Simulation summary

HfSSe [P2/m]; rVV10; theoretical smallest valence-to-conduction band gap at the same k-point: 0.695 eV
Mg4Cl5F3 [P-43m]; HSE06@PBE; theoretical smallest valence-to-conduction band gap at the same k-point: 4.854 eV
HfS2 [P21/c]; PBE0@PBE; theoretical smallest valence-to-conduction band gap at the same k-point: 2.790 eV
GeSi2O6 [C2]; HSE06@PBE; theoretical smallest valence-to-conduction band gap at the same k-point: 6.643 eV
Zn2Al2O5 [P63/mmc], at 4 GPa; HSE; theoretical smallest valence-to-conduction band gap at the same k-point: 3.971 eV
AlBAs2 [I212121], -3% [001] uniaxial strain, lateral dimensions fixed; GGA-PBEsol; theoretical smallest valence-to-conduction band gap at the same k-point: 0.511 eV
AgAsNF [R3m], lattice fixed to that of NaAsNF; HSE06@PBE; theoretical smallest valence-to-conduction band gap at the same k-point: 2.291 eV
Ge4S2SeTe [Pm], (001) biaxial strain, ε = -2%; r²SCAN; theoretical smallest valence-to-conduction band gap at the same k-point: 0.761 eV
NaBiS2 [R-3m], at 1.5 GPa; PBE0; theoretical smallest valence-to-conduction band gap at the same k-point: 2.905 eV; vs experiment: NaBiS2 (alloy, Fm-3m): band gap = 1.4 eV (nanostructure, optical absorption)
cubic CsCdCl3 [Pm-3m], (001) biaxial strain, ε = +2%; PBE0@PBE; theoretical smallest valence-to-conduction band gap at the same k-point: 4.377 eV; vs experiment: unstrained CsCdCl3 (P63/mmc): optical gap = 4.75 eV (optical absorption)
MgSn5O6 [Cm]; HSE06+D3(BJ); theoretical smallest valence-to-conduction band gap at the same k-point: 2.375 eV
InS [P63/mmc], P63/mmc symmetry prior to optimization; GW (G0W0@PBE); theoretical smallest valence-to-conduction band gap at the same k-point: 1.518 eV; vs experiment: InS (β, orthorhombic): smallest direct gap = 2.58 eV